## ordered Cs0.5K0.5 in Pm-3m, biaxial ε∥ = -1%, (001) plane
WC results
volume: 91.5 Å³/atom

## AgSrAs in P4_2/mmc
PET-OMAD-S (machine-learned potential) results
volume: 30.8 Å³/atom
measured: AgSrAs (P63/mmc): volume 24.55 Å³/atom (diffraction)

## AgCuS in Cmcm
DFT-PBE results
volume: 19.2 Å³/atom
measured: volume 18.00 Å³/atom (diffraction)

## Mg2GeSiN4 in P21
DFT-PBEsol results
volume: 11.2 Å³/atom

## Zn3S2Se in I-4m2
PET-OMAD-S (machine-learned potential) results
volume: 20.2 Å³/atom

## inverse spinel Cd2SnO4 in Imma
DFT (r2SCAN) results
volume: 14.1 Å³/atom
measured: Cd2SnO4 (Pbam): volume 12.51 Å³/atom (diffraction)

## MoN in P6_3mc
SevenNet-l3i5 (machine-learned potential) results
volume: 12.0 Å³/atom

## Sr2Fe2OS2F2 in I4/mmm
vdW-DF-C09 results
volume: 15.5 Å³/atom
measured: volume 16.32 Å³/atom (293 K, diffraction)

## SrCr2As2 in I4/mmm, +3.6% uniaxial strain along [001]
PET-OMat-S (machine-learned potential) results
remark: doubtful: it relaxed to a cell whose proportions differ from the given one's by over 8%
volume: 20.9 Å³/atom

## PtFe in R-3m
DFT-PBE results
volume: 14.1 Å³/atom
measured: PtFe (P4/mmm): volume 13.70 Å³/atom (diffraction)

## Na2O in Pn-3m
rVV10 results
volume: 21.2 Å³/atom
measured: Na2O (Fm-3m): volume 14.25 Å³/atom (diffraction)

## MgZnMn3O8 in P6_3mc
PBE+U results
volume: 10.6 Å³/atom

## NiAl5 in P4/mmm
DFT-PBEsol results
volume: 14.7 Å³/atom

## ordered Hf0.4Zr0.6O2 in R-3m
DFT (r2SCAN) results
volume: 10.8 Å³/atom

## Fe2OF3 in Cmcm
DFT-PBE results
remark: not the ground state
volume: 12.1 Å³/atom

## CuSn4 in Ccce
DFT-PBEsol results
volume: 23.4 Å³/atom

## ordered Mg0.5Zn0.5O in C2/m, external pressure of 10 GPa
DFT-PBEsol results
volume: 9.1 Å³/atom

## Cd6S3Se2Te in P3m1
SevenNet-l3i5 (machine-learned potential) results
volume: 29.0 Å³/atom

## L12 ScIn3
PET-OMat-S (machine-learned potential) results
volume: 23.5 Å³/atom
measured: volume 22.18 Å³/atom (diffraction)

## InGa7Se4S4 in Cm, -1% uniaxial strain along [010]
PET-OMAD-S+D3(BJ) (machine-learned potential) results
volume: 22.1 Å³/atom

## BiSb3Te6 in R3m
PET-OMat-S+D3(BJ) (machine-learned potential) results
volume: 32.4 Å³/atom

## CoIrPAs in Pmm2
DFT (r2SCAN) results
volume: 14.3 Å³/atom

## MgSiO3 in R3c, +1.2% biaxial strain in the (0001) plane
rigid-ion Morse (force field) results
volume: 9.0 Å³/atom
measured: unstrained MgSiO3 (Pbca): volume 10.41 Å³/atom (diffraction)

## tetragonal BaTiO3, biaxial ε∥ = -1%, (100) plane
rigid-ion Morse (force field) results
remark: doubtful
volume: 12.7 Å³/atom
measured: unstrained BaTiO3 (P4mm): volume 12.81 Å³/atom (298 K, diffraction)

## wurtzite GaP in P6_3mc
DFT (r2SCAN) results
volume: 20.2 Å³/atom
measured: GaP (F-43m): volume 20.24 Å³/atom (diffraction)

## Al3NPSb in P3m1, uniaxial [11-20] strain of -1.5%
DFT (LDA) results
volume: 18.6 Å³/atom

## PdAu6BiIn2 in P3m1
MACE-MPA-0 (machine-learned potential) results
volume: 22.0 Å³/atom

## InGaAs2 in Aem2
DFT (r2SCAN) results
volume: 25.5 Å³/atom

## cubic CaRuO3 in Pm-3m
DFT (r2SCAN) results
volume: 11.9 Å³/atom
measured: CaRuO3 (Pnma): volume 11.29 Å³/atom (diffraction)

## ZrCuSi2 in P4/nmm, biaxial ε∥ = -3%, (001) plane
PET-MAD-S 1.6 (machine-learned potential) results
volume: 15.0 Å³/atom

## C9Si7 in Pm
DFT-PBEsol results
volume: 10.0 Å³/atom

## BaPbZr2O6 in P4/mmm, uniaxial [110] strain of -1.5%
DFT (LDA) results
volume: 14.1 Å³/atom